Q: What does rev-vdW-DF2 give for tetragonal SbCrO3 (P4mm)?
A: The density of electronic states g(E) within roughly 0.4 eV on either side of the Fermi level is 0.128 states/eV per atom and the largest single-site spin moment (m_max) is 2.565 Bohr magnetons.

Task: estimate the rSCAN result for Ti4Ru2CN (P-3m1) (on the lattice of Ti4Mo2CN).
Answer: density of electronic states g(E) within roughly 0.2 eV on either side of the Fermi level 0.576 states/eV per atom

Q: What does DFT (PBE) give for monoclinic AlGaPSb (Pm)?
A: The m_h* (harmonic average over directions) is 0.294 m₀.

Task: estimate the DFT (PBEsol) result for Ni4FeRu3 (R-3m) (at 2.5 GPa).
Answer: density of electronic states g(E) within roughly 0.2 eV on either side of the Fermi level 1.448 states/eV per atom, spin polarization ratio near the Fermi energy -15.09 % and largest single-site spin moment (m_max) 2.526 Bohr magnetons

Q: What does PBE+D3(BJ) give for WMoSe3Te (P3m1) (+2% biaxial strain in the (0001) plane, other dimensions held)?
A: The avg. NN distance r_NN is 2.578 Å, the distance from tellurium to the closest atom in its first coordination shell is 2.705 Å and the distance from tellurium to the furthest atom in its first coordination sphere is 2.713 Å.

Task: estimate the HSE06@PBE result for monoclinic magnesium metasilicate (C2/m) (uniaxial [010] strain of +2.25%, laterally clamped).
Answer: calculated bandgap energy 6.03 eV
Measurements on unstrained MgSiO3 (enstatite, Pbca) find a band gap of 8.8 eV (300 K, normal-incidence specular reflectance).

Task: estimate the mBJ result for monoclinic Mg3In2GeO8 (Cm) (remark: doubtful).
Answer: m_h* (harmonic average over directions) 4.787 m₀

Q: What does DFT (PBE) give for monoclinic Cd2Sn4S3Se3 (P2/m) (+3% biaxial strain parallel to (100)) (remark: doubtful: the gap is so narrow that the bands may be crossed or inverted)?
A: The calculated lowest direct band-gap energy E_dir is 0.027 eV.

Q: What does PET-OMAD-S (machine-learned potential) give for hexagonal calcium hydride chloride (P63/mmc)?
A: The formation enthalpy is -1.52 eV/atom.
In the lab, CaHCl (P4/nmm) shows a formation enthalpy of -504.2 kJ/mol (at 298 K).

Q: What does HSE06 hybrid DFT give for tetragonal Cd4SSe3 (P4/mmm)?
A: The calculated lowest direct band-gap energy E_dir is 1.236 eV.

Task: estimate the DFT (PBEsol) result for SnGeSi2Se8 (Pmmm).
Answer: mass density 5.256 g/cc, avg. NN distance r_NN 2.491 Å, a-axis lattice constant 3.748 Å, b 8.537 Å, c lattice constant 8.682 Å and first-shell ⟨d⟩ at the Se site 2.598 Å

Q: What does B3LYP give for cubic hafnium silicate (F-43m) (fixed TiSiO4 cell)?
A: The calculated bandgap energy is 6.71 eV.
Measurements on unstrained HfSiO4 (amorphous) find a band gap of 6.0 eV.

Q: What does PBE+D3(BJ) give for HfMoSe4 (P-3m1)?
A: The mass density is 7.471 g/cc, the avg. NN distance r_NN is 2.604 Å, the a-axis lattice constant is 3.457 Å, the c lattice constant is 25.35 Å and the mean distance between the hafnium site and the 6 closest atoms is 2.643 Å.

Q: What does DFT (PBE) give for hexagonal Cs3NbAl2C3 (P-62m) ([1-100]–[11-20] shear strain: +4.5%)?
A: The avg. NN distance r_NN is 2.521 Å, the distance from carbon to the closest atom in its first coordination shell is 2.024 Å and the distance from carbon to the furthest atom in its first coordination sphere is 2.119 Å.

Q: What does DFT (PBEsol) give for hexagonal cadmium sulfide (remark: without LO-TO splitting)?
A: The highest Γ-point phonon frequency is 296 cm^-1.
In the lab, CdS (F-43m) shows a highest zone-centre phonon of 246 cm⁻¹ (film, 4.1 nm, 100 K, in situ resonant Raman).

Task: estimate the DFT (PBEsol) result for kyawthuite (bismuth antimonate) (C2/c) (+1% biaxial strain parallel to (001)).
Answer: static dielectric constant ε_0 22.3
Experiment gives unstrained BiSbO4 (C2/c) a static permittivity of 20.1 (powder, dielectric measurement at 1 MHz).

Q: What does DFT (PBEsol) give for tetragonal Ti2CO2 (I-4m2) (under uniaxial strain of +2% in the [100] direction)?
A: The volume per atom is 12.6 Å³/atom.

Q: What does GFN1-xTB (tight binding) give for orthorhombic In5P3As2 (Imm2)?
A: The lowest q = 0 optical phonon frequency ν_opt (minus sign if imaginary) is 22.37 cm^-1.

Q: What does revPBE give for FeCo2Ni (P4mm)?
A: The net magnetic moment μ is 1.64 Bohr magnetons per atom.

Task: estimate the PBEsol+D3 result for rhombohedral K2CaC2O6 (R-3m) (+3% biaxial (0001) strain at constant perpendicular cell length).
Answer: m_h* (harmonic average over directions) 2.442 m₀

Q: What does MACE-MPA-0 (machine-learned potential) give for AgCuSnSe3 (Cm) (-1.5% uniaxial strain along [100])?
A: The strain energy E_s is 0.931 meV atom⁻¹ and the uniaxial stress (+ tensile, − compressive) is -0.754 GPa.

Task: estimate the PBE+D3(BJ) result for trigonal Ga4TeSe2S (P3m1).
Answer: volume per atom 25.1 Å³/atom

Q: What does MACE-MPA-0 (machine-learned potential) give for rhombohedral InGa2AlO6 (R3) (-1% biaxial strain parallel to (0001))?
A: The strain energy E_s is 2.643 meV atom⁻¹ and the direction-averaged in-plane stress σ_ip (positive for tension) is -4.191 GPa.

Task: estimate the DFT-LDA result for rhombohedral Sc2LaAlO6 (R3).
Answer: calculated bandgap energy 4.04 eV